First-principles data

According to PBE, W2MoO9 (Cmmm, no. 65) has a Voigt–Reuss–Hill shear modulus of 109.3 GPa and an E_Hill of 270.6 GPa.

At the PBEsol level, beta-tin (+1% equibiaxial strain in (110)) shows a unit-cell parameter a of 5.832 angstrom, a unit cell dimension c of 3.199 angstrom, a mass density of 7.247 g/cm³, an average nearest-neighbor distance of 3.024 angstrom, a minimum first-shell distance around Sn of 3.024 angstrom and a d_max from Sn to its first coordination shell of 3.199 angstrom. In experiments on unstrained Sn (white tin (tetragonal), I41/amd), the density is 7.31 g/cm³. In experiments on unstrained Sn (β, I41/amd), a = 5.83 Å.

According to PBE, grattarolaite (Fe3PO7) (R3m, no. 160) (biaxially strained by -2.25% in the (0001) plane, cell otherwise fixed) (remark: not the ground state) has a highest spin magnetic moment among all atomic sites of 3.957 μ_B. As measured, unstrained Fe3PO7 (rhombohedral, non-centrosymmetric, R3m) has an ordered moment of 4.3 μB (powder, for Fe).

At the LAK level, rutile SnO2 (P42/mnm) (remark: without LO-TO splitting) shows a highest phonon wavenumber at q = 0 (without LO–TO splitting) of 762 cm^-1. In the lab, it shows a highest zone-centre phonon of 776 cm⁻¹ (rutile, B2g Raman).

According to PBE, hcp scandium (P6_3/mmc, no. 194) (at 3 gigapascals) (remark: without LO-TO splitting) has a highest phonon wavenumber at q = 0 (without LO–TO splitting) of 247 cm^-1. Experimentally, Sc (P63/mmc) at ambient pressure has a highest zone-centre phonon of 230.5 cm⁻¹ (inelastic neutron scattering).

At the PBE level, Y2GaInN4 (I-4m2, no. 119) (fixed Y2ScInN4 cell) shows a directionally averaged hole effective mass (harmonic mean) of 0.407 m_e.

At the PBE+D3 level, Ge4N4OS (Cm) (-2% uniaxial strain along [010]) shows a conduction-band effective mass of 0.30 m_e.

According to r2SCAN, InGaTe3 (C2/m, no. 12) (remark: doubtful) has a density of states within about 0.2 eV of the Fermi energy of 0.126 states/eV per atom.

At the r2SCAN level, Ga2AlInO6 (Cm, no. 8) shows a calculated smallest valence-to-conduction band gap at the same k-point of 3.166 eV.

At the HSE06@PBE level, GeSi5N8 (Pm, no. 6) shows a calculated band-gap energy of 5.60 eV.

At the LDA level, tin monoxide (Pmn2_1, no. 31) shows a bulk modulus of 25 GPa. When SnO (P4/nmm) is measured, the bulk modulus is 35 GPa (powder, energy-dispersive X-ray diffraction under pressure).

According to PET-MAD-S 1.6+D3(BJ) (machine-learned potential), 2H-WSe2 (P63/mmc) has a lowest optical phonon frequency at Γ (imaginary shown as negative) of 12.23 cm^-1.

According to r2SCAN, Ti2HgC2 (P4mm, no. 99) (uniaxial strain ∥ [110]: +0.75%) has a density of states within about 0.2 eV of the Fermi energy of 0.272 states/eV per atom.

At the PBEsol level, Be3MgO4 (I-42m) shows a conduction-band effective mass of 0.46 m_e.

At the rSCAN level, PbSbO3 (Fm-3m, no. 225) (remark: doubtful: it includes the strain energy of another functional's geometry) shows a formation energy of -1.34 eV per atom.

According to r2SCAN, Sc2InAlO6 (R3) (-2% biaxial strain in the (0001) plane) (remark: doubtful) has a directionally averaged hole effective mass (harmonic mean) of 2.538 m_e.

According to PBEsol, chalcopyrite lithium aluminum telluride has a cell volume per atom of 29.5 A^3/atom.

According to r2SCAN, LuHg (Pm-3m, no. 221) (fixed LaHg cell) has a density of states within about 0.2 eV of the Fermi energy of 0.622 states/eV per atom and an average Fermi velocity of 6.505 10⁵ m/s.

At the PBE+D4 level, InGa3AlSb5 (Imm2, no. 44) (-2.4% equibiaxial strain in (001)) shows a calculated band-gap energy of 0.15 eV.

At the PBE level, RuCoNiSi6 (P3m1, no. 156) (at 5 gigapascals) shows a cell volume per atom of 13.4 A^3/atom.

At the PBE+D3(BJ) level, bismuth telluride (R-3m, no. 166) (-2% equibiaxial strain in (0001)) shows a directionally averaged hole effective mass (harmonic mean) of 0.068 m_e, an energy relative to the unstrained structure of 5.486 meV atom⁻¹ and an average in-plane stress (tensile positive) of -1.337 GPa. Experimentally, unstrained Bi2Te3 (R-3m) has a hole mass of 0.2 m_e (300 K).

According to PET-OMat-S (machine-learned potential), InScN2 (C2/m) has a bulk modulus of 178 GPa.

At the PBE level, CdHg2Zn2S5 (Imm2) (-1.5% biaxial strain in the (010) plane) shows a directionally averaged hole effective mass (harmonic mean) of 0.236 m_e, an energy relative to the unstrained structure of 3.376 meV atom⁻¹ and an average in-plane stress (tensile positive) of -1.410 GPa.

According to PBE, Nb6PtPd (P4/mmm, no. 123) has a formation energy of -0.21 eV per atom.